Calculated properties

Ti4TaNb2Al9 (Pmmm, orthorhombic), biaxially strained by +3% in the (010) plane by DFT (LDA) => unit-cell parameter a 5.720 Å, cell parameter along the b axis 5.470 Å, lattice constant c 8.319 Å, theoretical density 5.111 g/cm^3, mean nearest-neighbour (NN) spacing 2.729 Å, d_min(Ti–first shell) 2.735 Å
MgCdSSe (Pmm2, orthorhombic) by DFT-PBE => unit-cell parameter a 4.211 Å, cell parameter along the b axis 4.228 Å, lattice constant c 5.917 Å, theoretical density 3.905 g/cm^3, mean nearest-neighbour (NN) spacing 2.534 Å
Ca2In3As3 (P4mm, tetragonal), +0.5% uniaxial strain parallel to [110] by DFT-PBEsol => unit-cell parameter a 4.432 Å, lattice constant c 9.417 Å, theoretical density 5.829 g/cm^3, mean nearest-neighbour (NN) spacing 2.969 Å, d_min(Ca–first shell) 3.007 Å, largest Ca–ligand distance in the first coordination shell 3.588 Å
WMo5N6 (C2/m, monoclinic), +3% uniaxial strain parallel to [001] by DFT-PBEsol => unit-cell parameter a 14.59 Å, cell parameter along the b axis 2.809 Å, lattice constant c 5.835 Å, theoretical density 10.38 g/cm^3, mean nearest-neighbour (NN) spacing 2.173 Å, d_min(W–first shell) 2.168 Å
Ca3InNiO6 (R-3c, rhombohedral) by PBE+U => unit-cell parameter a 9.263 Å, lattice constant c 11.02 Å
LiMg7 (P-6m2, hexagonal), biaxially strained by -0.5% in the (0001) plane by DFT-PBEsol => unit-cell parameter a 6.310 Å, lattice constant c 5.071 Å, theoretical density 1.682 g/cm^3, mean nearest-neighbour (NN) spacing 3.116 Å, d_min(Li–first shell) 3.109 Å, largest Li–ligand distance in the first coordination shell 3.155 Å
ZnAl2P2I2 (R3m, rhombohedral) by rVV10 => unit-cell parameter a 3.970 Å, lattice constant c 84.67 Å, theoretical density 3.752 g/cm^3, mean nearest-neighbour (NN) spacing 2.569 Å, d_min(Al–first shell) 2.349 Å, largest Al–ligand distance in the first coordination shell 2.996 Å
CuP2BiSe6 (P-31c, trigonal), -1.5% uniaxial strain parallel to [11-20] by PBE+D3(BJ) => unit-cell parameter a 6.533 Å, lattice constant c 12.97 Å, theoretical density 5.662 g/cm^3, mean nearest-neighbour (NN) spacing 2.327 Å, d_min(P–first shell) 2.211 Å, largest P–ligand distance in the first coordination shell 2.271 Å [experiment: unstrained CuP2BiSe6 (P-31c): a = 6.541, c = 13.263 Å (single crystal, 293 K, single-crystal X-ray diffraction)]
W3Mo3B2P2 (Amm2, orthorhombic), biaxially strained by -1% in the (001) plane by DFT-PBEsol => unit-cell parameter a 3.040 Å, cell parameter along the b axis 9.663 Å, lattice constant c 8.508 Å, theoretical density 12.26 g/cm^3, mean nearest-neighbour (NN) spacing 2.267 Å, d_min(W–first shell) 2.295 Å
Ge4SSe3 (Pmm2, orthorhombic) by rev-vdW-DF2 => unit-cell parameter a 3.980 Å, cell parameter along the b axis 4.016 Å, lattice constant c 11.25 Å, theoretical density 5.168 g/cm^3, mean nearest-neighbour (NN) spacing 2.496 Å, d_min(Ge–first shell) 2.380 Å
monoclinic Sr2ZnWO6, biaxially strained by -1% in the (001) plane by DFT (LDA) => unit-cell parameter a 5.505 Å, cell parameter along the b axis 5.493 Å, lattice constant c 9.647 Å, theoretical density 7.214 g/cm^3, mean nearest-neighbour (NN) spacing 2.039 Å, d_min(O–first shell) 1.911 Å [experiment: Sr2ZnWO6 (P21/c): a = 5.632 Å (powder XRD, on the paper's own axes)]
InGaP2 (R3m, rhombohedral), biaxially strained by -1% in the (0001) plane by DFT-PBE => unit-cell parameter a 4.012 Å, lattice constant c 40.05 Å, theoretical density 4.399 g/cm^3, mean nearest-neighbour (NN) spacing 2.438 Å, d_min(In–first shell) 2.512 Å, largest In–ligand distance in the first coordination shell 2.574 Å
La2Ru6InSi3 (Pmm2), +1.5% uniaxial strain along [001] by DFT-PBEsol => unit-cell parameter a 3.698 Å, cell parameter along the b axis 5.557 Å, lattice constant c 10.18 Å, theoretical density 8.601 g/cm^3, mean nearest-neighbour (NN) spacing 2.567 Å, d_min(La–first shell) 3.157 Å
AlGaO3 (R3c), +0.5% uniaxial strain along [0001] by DFT-PBEsol => unit-cell parameter a 4.888 Å, lattice constant c 13.27 Å, theoretical density 5.249 g/cm^3, mean nearest-neighbour (NN) spacing 1.887 Å, d_min(O–first shell) 1.879 Å, largest O–ligand distance in the first coordination shell 2.094 Å
Si3Ge3N8 (Pm), -1.5% biaxial strain in the (001) plane by DFT-PBEsol => unit-cell parameter a 7.698 Å, cell parameter along the b axis 2.950 Å, lattice constant c 7.883 Å, theoretical density 4.395 g/cm^3, mean nearest-neighbour (NN) spacing 1.754 Å, d_min(N–first shell) 1.716 Å
cubic NbN by DFT-PBEsol => unit-cell parameter a 4.378 Å, theoretical density 8.462 g/cm^3, mean nearest-neighbour (NN) spacing 2.189 Å [experiment: a = 4.41 Å (NaCl type (B1)), density = 8.4 g/cm³ (NaCl type)]